First-principles data

According to DFT (PBE), tetragonal BaCuCoAs<sub>2</sub> in No. 119 (-3% equibiaxial strain in (001)) has a density of states N(E) averaged over approximately E<sub>F</sub> ± 0.2 eV of 0.859 states/eV per atom, a spin polarization near the Fermi level of -18.59 %, a highest spin magnetic moment among all atomic sites of 0.599 μB, a strain-induced change in total energy of 9.138 meV/atom and an average in-plane stress (tensile positive) of -2.169 GPa. At the DFT (PBEsol) level, tetragonal Sr<sub>2</sub>TiSnO<sub>6</sub> in No. 123 shows a ΔE<sub>f</sub> of -2.77 eV/atom. When Se (P3221) at ambient pressure is measured, the volume is 27.10 Å³/atom (diffraction). At the PET-OMAD-S+D3(BJ) (machine-learned potential) level, trigonal Se (P = 2 GPa) (remark: doubtful: it relaxed to a cell whose proportions differ from the given one's by over 8%) shows a volume of 21.5 Å³ per atom. According to DFT (PBEsol), orthorhombic PdNi<sub>2</sub> in No. 71 (+1.5% strain applied along the [001] axis) has a density of states N(E) averaged over approximately E<sub>F</sub> ± 0.2 eV of 1.725 states/eV per atom, a Fermi velocity averaged over the Fermi surface of 2.276 10⁵ m/s, a spin polarization near the Fermi level of -81.88 % and a highest spin magnetic moment among all atomic sites of 0.778 μB.